DFT (PBEsol) predicts that cubic Rb₄Br₃F (#221) has a heat of formation of -1.98 eV per atom.
When CaSi2 (R-3m) is measured, the formation enthalpy is -113 kJ/mol, or -0.392 eV per atom (give or take 0.017, at 298 K, from vapour pressures by Knudsen effusion). DFT (PBEsol) predicts that EuGe2-type calcium disilicide has a heat of formation of -0.41 eV per atom.
r2SCAN+SOC predicts that tetragonal NbSiC₂ (#115) (remark: doubtful: it includes the strain energy of another functional's geometry) has a heat of formation of -0.03 eV per atom.
DFT (LDA) gives tetragonal CaNi₂As₂ (#139) a heat of formation of -0.75 eV per atom.
DFT (PBEsol) predicts that trigonal TaWMoAs₃ (#156) has a heat of formation of -0.26 eV per atom.
DFT (PBE) gives TaMo (Pm-3m) a heat of formation of -0.19 eV per atom.
DFT (LDA) gives cubic NiCu₂Al (#216) a heat of formation of -0.28 eV per atom.
PET-OMAD-S (machine-learned potential) predicts that cubic Ba₄Te₃S (#221) has a heat of formation of -1.79 eV per atom.
DFT (PBE) gives tetragonal TiPd₂ (#139) a heat of formation of -0.62 eV per atom.
DFT (LDA) predicts that tetragonal NbAl₂Ir (#123) has a heat of formation of -0.51 eV per atom.
optB88-vdW gives tetragonal NaMgGe (#129) a heat of formation of -0.22 eV per atom.
Measurements on SnS (Pnma) find a formation enthalpy of -100 kJ/mol. DFT (PBEsol) gives SnS (P42/mmc) a heat of formation of -0.18 eV per atom.
DFT (LDA) gives L21 YCu₂In a heat of formation of -0.37 eV per atom.
DFT (PBE) predicts that hexagonal tungsten phosphide (#194) has a heat of formation of -0.34 eV per atom.
BLYP predicts that trigonal ScCuS₂ (#156) has a heat of formation of -1.45 eV per atom.
PET-OMAD-S (machine-learned potential) predicts that rhombohedral RbYS₂ (#166) has a heat of formation of -1.92 eV per atom.